When C<sub>4</sub>Ge<sub>3</sub>Sn (#187) is calculated with PBE0, the computed energy band gap is 2.09 eV.
We ran r²SCAN+D3(BJ)-ATM on Au<sub>2</sub>SSe<sub>2</sub>Sn (#36) and found that its computed energy band gap is 1.27 eV.
When I<sub>4</sub>K<sub>2</sub>Se (#139) (+3.38% shear deformation between [001] and [110]) is calculated with DFT-PBEsol, the computed energy band gap is 1.36 eV.
We ran B3PW91 on Ba3Hf2O7 (I4/mmm) (-1.5% biaxial strain in the (100) plane) and found that its computed energy band gap is 5.43 eV.
We ran HSEsol on CoCuPt<sub>8</sub> (#65) and found that its computed energy band gap is 0.00 eV.
When AlBaH<sub>6</sub>Na (#216) is calculated with DD-r²SCANH, the computed energy band gap is 4.97 eV.
When GaRu<sub>3</sub> (#225) (same cell size and shape as Fe<sub>3</sub>Ga) is calculated with hybrid DFT (HSE06), the computed energy band gap is 0.00 eV.
We ran DD-r²SCANH on wurtzite zinc telluride (-2.4% (10-10) biaxial strain) and found that its computed energy band gap is 2.48 eV. Experiment gives ZnTe (P63mc) a band gap of 2.3 eV (nanostructure, micro-photoluminescence of single nanowires at room temperature).